optB88-vdW gives BaCaNb<sub>2</sub>O<sub>6</sub> in P4/mmm (remark: doubtful) an electronic DOS in a window of about ±0.2 eV centered on the Fermi energy of 0.251 states/eV per atom.

DFT (PBE) gives Pd<sub>2</sub>GeBi in Cm (-1% [100] uniaxial strain) a maximum first-shell Ge–neighbour separation r<sub>max</sub> of 2.978 angstrom and a mean lateral strain ε<sub>lat</sub> of 0.421 %.

vdW-DF-C09 predicts that 1T-TiSe2 in P-3m1 (at 1 GPa) has an electronic DOS in a window of about ±0.2 eV centered on the Fermi energy of 0.287 states/eV per atom and an average band velocity magnitude at E<sub>F</sub> of 4.174 10⁵ m/s.

DFT (PBEsol) predicts that monoclinic NiP2 in C2/c (-0.8% biaxial strain in the (100) plane) (remark: doubtful: the gap is so narrow that the bands may be inverted) has a harmonic mean of the directional hole effective masses of 0.123 m0.

DFT (PBEsol) predicts that ZrGeSi<sub>4</sub>N<sub>8</sub> in Pm has a conduction-band effective mass of 0.72 m0.

PBE+D3(BJ) predicts that VHfSSe<sub>3</sub> in P3m1 (ferromagnetic (10-10) sheets with alternating magnetization) has a density ρ of 6.655 g/cm³ and a mean nearest-neighbour (NN) spacing of 2.529 angstrom.

DFT (PBEsol) gives Pb<sub>2</sub>CGe in P3m1 a density ρ of 8.491 g/cm³, a mean nearest-neighbour (NN) spacing of 2.427 angstrom, an a of 4.044 angstrom, a lattice parameter c of 27.57 angstrom and an average distance from the Pb site to its first coordination shell of 2.439 angstrom.

GW (G0W0@PBE) predicts that Al₂GaInN₄ in I4̄ has a calculated smallest direct gap of 3.480 eV.

DFT (LDA) predicts that fluorite-type CoSi2 in Fm-3m (at 15 GPa) has an electronic DOS in a window of about ±0.2 eV centered on the Fermi energy of 0.308 states/eV per atom and an average band velocity magnitude at E<sub>F</sub> of 7.975 10⁵ m/s.

DFT (PBE) predicts that CuAl4 in I4/mmm has an atomic volume of 15.3 A^3/atom.

DFT (PBE) gives ordered ZnSe<sub>0.75</sub>Te<sub>0.25</sub> in Cm (+2% [010] uniaxial strain) an atomic volume of 25.2 A^3/atom.

MACE-MPA-0 (machine-learned potential) predicts that NbMn<sub>2</sub> Laves phase (-0.5% [11-20] uniaxial strain) has a ΔE vs. the undeformed cell of 0.166 meV atom⁻¹ and a tension-positive uniaxial stress of -0.806 GPa.

PET-OMat-S (machine-learned potential) predicts that Mn<sub>2</sub>CoGaN in P4/mmm (+4.5% [100]/[001] shear strain) has a ΔE vs. the undeformed cell of 4.888 meV atom⁻¹ and a σ<sub>shear</sub> of 3.184 GPa.

DFT (r2SCAN) predicts that TiNiSi<sub>4</sub> in P2/c has an electronic DOS in a window of about ±0.4 eV centered on the Fermi energy of 0.317 states/eV per atom.

DFT (r2SCAN) predicts that BaAgBi in P6<sub>3</sub>/mmc (at p = 1 GPa) has a volumetric change of -2.596 %.

DFT (PBE) predicts that MnB12CAs in Ima2 has a magnetization M of 0.27 μ_B/atom.

DFT (PBEsol) predicts that NiZnSb in F-43m (+1.5% uniaxial strain along [111]) has an atomic volume of 16.7 A^3/atom.

PBE+D3(BJ) gives NbReSe<sub>2</sub>Te<sub>2</sub> in P3m1 (remark: doubtful) a largest single-site spin moment (m<sub>max</sub>) of 0.128 μ_B.

DFT (LDA) gives Cu<sub>3</sub>Sn in P6<sub>3</sub>/mmc (under biaxial strain of -3% in the (0001) plane) an a of 5.269 angstrom, a lattice parameter c of 4.315 angstrom, a density ρ of 9.904 g/cm³, a mean nearest-neighbour (NN) spacing of 2.537 angstrom, a shortest Cu nearest-neighbour distance of 2.504 angstrom and a maximum first-shell Cu–neighbour separation r<sub>max</sub> of 2.765 angstrom. Measurements on unstrained Cu3Sn (orthorhombic Cu3Ti type, Pmmn) find a density of 8.9 g/cm³.

DFT (PBEsol) gives Mn<sub>3</sub>TlTe<sub>3</sub> in P6<sub>3</sub>/m a density ρ of 8.160 g/cm³, a mean nearest-neighbour (NN) spacing of 2.630 angstrom, an a of 9.211 angstrom, a lattice parameter c of 4.165 angstrom and an average nearest-neighbor distance at the 10-coordinate Mn site of 2.531 angstrom.

DFT (r2SCAN) predicts that AlBSb<sub>2</sub> in P-4m2 has an atomic volume of 23.7 A^3/atom.

DFT (r2SCAN) predicts that Co<sub>2</sub>PdFe in P2<sub>1</sub>/m has a magnetization M of 1.73 μ_B/atom.

DFT (PBE) gives Hf<sub>4</sub>ZrCN<sub>4</sub> in R3m (under biaxial strain of +1% in the (0001) plane) a perpendicular strain ε<sub>⊥</sub> along the (0001) normal of -0.753 %.

DFT (r2SCAN) predicts that zinc-blende Si<sub>0.5</sub>Sn<sub>0.5</sub> (remark: doubtful: it includes the strain energy of another functional's geometry) has a relative total energy (Cm phase taken as zero) of -9.06 meV atom⁻¹.

DFT (PBEsol) predicts that rubidium bromide in Fm-3m (at the lattice parameters of RbI) has a calculated band gap E<sub>g</sub> of 3.75 eV. In experiments on unstrained RbBr (rock salt, Fm-3m), the band gap is 7.2 eV (mostly low-temperature values).

r²SCAN+rVV10 gives SbTaBi<sub>2</sub>I<sub>2</sub> in P-6m2 an electronic DOS in a window of about ±0.2 eV centered on the Fermi energy of 0.630 states/eV per atom.

DFT (PBEsol) gives Zr<sub>2</sub>TiSiO<sub>8</sub> in Cmmm (remark: doubtful: it includes the strain energy of another functional's geometry) an E<sub>form</sub> of -3.08 eV per atom.

PBE+D3(BJ) gives TlGaSeTe in P3m1 an E<sub>form</sub> of -0.21 eV per atom.

DFT (PBEsol) gives Hf2N in P42/mnm a density ρ of 13.62 g/cm³, a mean nearest-neighbour (NN) spacing of 2.212 angstrom, an a of 5.295 angstrom, a lattice parameter c of 3.225 angstrom and an average nearest-neighbor distance at the 3-coordinate Hf site of 2.220 angstrom.

DFT (PBEsol) gives cadmium monosulfide in P6<sub>3</sub>mc an atomic volume of 24.6 A^3/atom. In the lab, CdS (F-43m) shows a volume of 24.81 Å³/atom (diffraction).

hybrid DFT (HSE06) gives CuAu-type In<sub>0.5</sub>Ga<sub>0.5</sub>As (at p = 4.5 GPa) a calculated band gap E<sub>g</sub> of 1.14 eV. Experiment gives In0.5Ga0.5As (alloy, F-43m) a band gap of 0.72 eV (polycrystal, 300 K, direct, n = 5e16 to 2.5e18 cm-3, photoconductivity).

PW91 gives Zr<sub>7</sub>P<sub>4</sub>O<sub>8</sub> in P-1 (+1% [010] uniaxial strain) a calculated smallest direct gap of 0.860 eV.